Calculated properties

HSE06 run on S2O7I3Cl3 [P1] finished: calculated band gap = 2.68 eV
r2SCANh run on Be2 Mg2 Se5 Zn1 [P1, No. 1] finished: calculated band gap = 3.83 eV
HSE06 run on Ba2 Br6 Ra1 [P-62m, No. 189] finished: calculated band gap = 4.97 eV
r2SCAN+rVV10 run on LiSr2Mg2N3 [P3m1] finished: calculated band gap = 1.75 eV
r2SCAN+rVV10 run on B1 Ca2 N5 [C2/m, No. 12] finished: calculated band gap = 2.75 eV
r2SCAN+rVV10 run on Cr1 F1 O2 V1 [Cc, No. 9] finished: calculated band gap = 0.00 eV
r²SCAN run on Ga2 O12 Te2 Zn3 [C2, No. 5] finished: calculated band gap = 2.59 eV
PBE run on H2 Yb1 [Pnma, No. 62] finished: calculated band gap = 0.28 eV
r²SCAN run on Li2SrSn [Fm-3m] finished: calculated band gap = 0.00 eV
r²SCAN run on Fe2 Mn2 Se5 [C2, No. 5] finished: calculated band gap = 0.79 eV
r²SCAN run on LiBC2O6 [C2221] finished: calculated band gap = 6.50 eV
HSE06+D3 run on HfGeS3 [P21/m] finished: calculated band gap = 1.17 eV
HSE06 run on Cs2 In1 Te4 Tl1 [I-42m, No. 121] finished: calculated band gap = 1.31 eV
HSE06 run on Al1 Ba1 F6 Rb1 [F-43m, No. 216] finished: calculated band gap = 9.68 eV
HSE06 run on Ba7 Gd2 O10 [R-3m, No. 166] finished: calculated band gap = 3.38 eV
PBE run on Y2Ta3Si2B2 [P21/c] finished: calculated band gap = 0.00 eV
HSE06 run on Mg2 N3 Ta1 [C2/m, No. 12] finished: calculated band gap = 2.18 eV
r²SCAN run on CsSbP2O7 [P1] finished: calculated band gap = 4.73 eV
HSE06 run on Co1 S1 Sb1 [Pca21, No. 29] finished: calculated band gap = 1.32 eV; vs measured: Co1 S1 Sb1 (pararammelsbergite type, Pbca): band gap 0.5 eV (thermal gap, from data above 600 K, resistivity vs temperature)
HSE06 run on Mg4 Sb3 Tl1 [P4/mmm, No. 123] finished: calculated band gap = 0.51 eV
HSE06 run on LuTiBi [I4/mmm] finished: calculated band gap = 0.00 eV
HSE06+D3 run on O2 Pt1 [Pa-3, No. 205] finished: calculated band gap = 1.41 eV; vs measured: O2 Pt1 (P-3m1): band gap 1.3 eV (film, optical)
HSE06 run on Ba1 Hg1 Se2 [Pa-3, No. 205] finished: calculated band gap = 3.15 eV; vs measured: Ba1 Hg1 Se2 (Pmc21): band gap 1.56 eV (optical diffuse reflectance spectroscopy)
HSE06 run on Au1 Cl6 Cu1 Rb2 [I4/mmm, No. 139] finished: calculated band gap = 0.61 eV
r²SCAN run on Ca2(O2)3 [R-3c] finished: calculated band gap = 0.00 eV
HSE06 run on ordered Cs0.5Rb1.5O [R-3m, No. 166] finished: calculated band gap = 1.51 eV
r2SCAN+U+rVV10 run on Cl4 Cr1 V1 [C2/c, No. 15] finished: calculated band gap = 1.52 eV
HSE06 run on TlTaO3 [R3m] finished: calculated band gap = 1.98 eV
HSE06 run on LiPrNiSn [F-43m] (remark: 4f levels left out) finished: calculated band gap = 0.60 eV
GW (G0W0 from r2SCAN) run on In1 Li1 Se2 [R-3m, No. 166] finished: calculated band gap = 1.96 eV; vs measured: In1 Li1 Se2 (Pna21): band gap 2.85 eV
PBE run on brezinaite (Cr3S4) [C2/m] finished: calculated band gap = 0.00 eV
GW (G0W0 from r2SCAN) run on ordered Cs0.5K0.5Au [Fm-3m, No. 225], start: r²SCAN finished: calculated band gap = 1.50 eV